Computed values

We ran r²SCAN on Ge1 Mg1 Pt1 (F-43m) and found that its bulk elastic modulus is 110 GPa.
When CaSiN2 (Pna21) is calculated with r²SCAN, the bulk elastic modulus is 143 GPa.
When B1 Lu3 N1 (R-3m) is calculated with r²SCAN, the bulk elastic modulus is 101 GPa.
When Al6 Cu1 Ge2 (P-62m) is calculated with r²SCAN, the density is 4.20 g/cm^3, the decomposition energy ΔEd (compound minus competing phases) is 131 meV/atom, the atomization energy per atom is 3.63 eV/atom and the DOS at the Fermi level is 0.38 per eV per atom.
We ran r²SCAN+U+rVV10 on spinel Ni2GeO4 and found that its E_form is -1.6 eV/atom.
When B1 Co1 O3 (R-3c) is calculated with r²SCANh, the net magnetization is 0.0 μB/atom.
We ran QSGW on O2 Ti1 (Fd-3m) and found that its lowest direct quasiparticle bandgap at the QSGW level is 7.25 eV. Experiment gives O2 Ti1 (anatase, I41/amd) a smallest direct gap of 3.5 eV.
When C33 Si31 (P3m1) is calculated with r²SCAN, the G-modulus is 205 GPa and the elastic modulus is 473 GPa.
We ran r²SCAN on Ti5Fe16Al4Si3 (Immm) and found that its E_form is -0.3 eV/atom.
We ran r²SCAN on In4 S3 (P4_2/m) and found that its bulk elastic modulus is 21 GPa.
We ran r²SCAN on a CrB-type YGe(101) slab and found that its specific surface energy is 1.0 J m⁻².
We ran r²SCAN on La2MoO6 (I41/acd) and found that its net magnetization is 0.0 μB/atom.
When Ag1 O2 Pr1 (R-3m) is calculated with r²SCAN+rVV10, the bulk elastic modulus is 107 GPa.
We ran r²SCAN on an In1 Mg1 Na1 Pb1 Se4(110) slab (Imma) and found that its ionization energy is 5.0 eV.
When N4 Ta3 W1 (P-6m2) is calculated with G0W0 from r²SCAN, the G0W0 electron lifetime at 2 eV is 6.7 fs, the G0W0 electron inelastic mean free path at 2 eV is 2.7 nm, the G0W0 electron inelastic mean free path at 5 eV is 0.7 nm, the inelastic lifetime τ of 2 eV holes in the G0W0 approximation is 16.9 fs and the hot-hole inelastic mean free path λh at 2 eV from one-shot GW is 5.9 nm.
We ran r²SCAN+rVV10 on Al1 Sb1 Sn1 Te1 (R3m) and found that its G-modulus is 14 GPa and its elastic modulus is 34 GPa.
We ran r²SCAN+D4 on Al2Ge4O11 (P-1) and found that its net magnetization is 0.0 μB/atom.
When Hf1 O4 Si1 (I4_1/amd) is calculated with Boltzmann equation in r²SCAN, the off-diagonal share of the lattice thermal conductivity at 300 K from r2SCAN Boltzmann transport is 2.00 %, the ratio of κL in the most conductive direction to that in the least conductive at 300 K (Boltzmann transport, r²SCAN) is 1.15, the worst-direction phonon thermal conductivity kph at 300 K (Boltzmann transport, r2SCAN) is 19.36 W/m-K, the mean relative phonon linewidth at 300 K (BTE, r2SCAN) is 1.00 %, the orientation-averaged phonon thermal conductivity at 300 K from r²SCAN Boltzmann transport calculations is 20.33 W/m-K and the average lattice thermal conductivity at 300 K for a grain size of 20 nm (r2SCAN) is 6 W/m-K. Experiment gives it a thermal conductivity of 13.3 W/(m K) (polycrystal, 97.6% dense, 303 K, laser flash and hot disk).
When V2 W1 (Fd-3m) is calculated with r²SCAN, the E_form is -0.1 eV/atom.
When Bi2 Mo1 O6 (Pca2_1) (temperature: 900, bands: hse06, carriers: electrons, doping: 19) is calculated with perturbation theory (r²SCAN), the ε∞ used in AMSET is 5.8.
We ran r²SCAN on VW3 (Fm-3m) and found that its net magnetization is 0.0 μB/atom.
When As7 Ba3 Cd4 Ce1 Li1 Mg1 (R3m) is calculated with r²SCAN, the calculated energy gap is 0.5 eV.
We ran r²SCAN+rVV10 on Ge1 Se1 (R-3m) and found that its E_form is -0.2 eV/atom. Experimentally, Ge1 Se1 (Pnma) has a formation enthalpy of -50.3 kJ/mol (298.15 K).
When Se2 Sn3 Te1 (Pnma) (temperature: 300) is calculated with Boltzmann equation in PET-MAD, on a structure that the potential relaxed and DFT didn't, the phonon MFP at 50% of cumulative κL at 300 K from the Boltzmann transport equation with an MLIP is 13.7 nm.
We ran r²SCAN on Ba1 Ge2 Ni3 (P6_3/mmc) and found that its mean atomic volume is 18 Å³/atom.
We ran r²SCAN+DMFT at 600 K with no U on the anions, paramagnetic on RaNbO3 (Pm-3m) (double counting: following, kelvin: 600, wavelength: 633) and found that its energy of the lowest-lying plasmon mode within DMFT (polarisation-averaged or polarised along the best-conducting direction) is 1.99 eV.
When perovskite-type YRh3B (Pm-3m) is calculated with r²SCAN+rVV10, the mean atomic volume is 14 Å³/atom. Measurements on it find a volume of 14.44 Å³/atom (diffraction).
When an As4 Gd2 Sr1 Th1(121) slab (P2/c) is calculated with r²SCAN, the ionization energy is 4.0 eV.
We ran r²SCAN+rVV10 on Ga1 Mg1 Sb1 Se1 (Pmn2_1) and found that its net magnetization is 0.0 μB/atom.
When a rock salt InTe(100) slab is calculated with r²SCAN+rVV10, the WF is 4.5 eV.
We ran r²SCAN+rVV10, without spin-orbit coupling, over all directions on As3 Co4 Sb9 (R3) and found that its electron effective mass is 0.90 m0.
We ran r²SCAN, of the electrons alone, at long wavelengths on TlSb3S5 (P21/c) and found that its birefringence is 0.550 and its refractive index n is 3.159.